Computed values

VBa₂O₄ (I4/mmm, tetragonal) / PBEsol / V/N 14.4 A^3/atom
AgCNS (Pnnm, orthorhombic), -0.75% (001) biaxial strain / PBEsol / V/N 19.6 A^3/atom [experimental value: unstrained AgCNS (Pnnm): volume = 20.16 Å³/atom (diffraction)]
Sn₂Pb₃S₃Se₂ (R3m, rhombohedral), P = 2 GPa / HSE06 / V/N 26.0 A^3/atom
HfTe (I41md) / optB86b-vdW / V/N 23.3 A^3/atom
ordered In₀.₂₅Ga₀.₇₅P₀.₅As₀.₅ (P3m1, trigonal) / r2SCAN+D4 / V/N 22.6 A^3/atom
ordered Mg₀.₅Cd₀.₅S (I4₁/amd, tetragonal) / AM05 / V/N 18.8 A^3/atom
ordered Y₂Zr₀.₅Ti₀.₅Zn₃ (C2/m, monoclinic) / HSE06 / V/N 21.2 A^3/atom
GaAl6P4As3 (R3m), -1% biaxial strain in the (11-20) plane / PBEsol / V/N 21.1 A^3/atom
Sn₂AuPd₃ (P-3m1, trigonal) / MS0 / V/N 16.8 A^3/atom
NaGeH₃ (P2₁/m, monoclinic) / r2SCAN+D3(BJ)-ATM / V/N 13.4 A^3/atom
RaN2 (C2/c) / r2SCAN-L / V/N 20.1 A^3/atom
GaHg₂AgS₄ (I-42m, tetragonal) / optPBE-vdW / V/N 24.9 A^3/atom